Calculated properties

Crystal & Symmetry & Case & Functional & Result \\
\hline
iron(II,III) oxide (Fe$_{3}$O$_{4}$) & C2/m & pH: 7 & a Pourbaix diagram (r²SCAN+U, with tabulated energies of ions and oxides) & energy above the Pourbaix hull at pH = 7 and E = 1.23 V 0.15 eV per atom; proportion of atoms other than O and H forming aqueous or gaseous species at 1.23 V and pH 7 0.0 %; volume ratio of oxygen-containing solid products to the parent phase at pH 7 and 1.23 V 1.0 \\
Li$_{7}$CuFe$_{2}$O$_{10}$ & C2 & - & DFT (r2SCAN) & volume per atom 8 Å^3/atom \\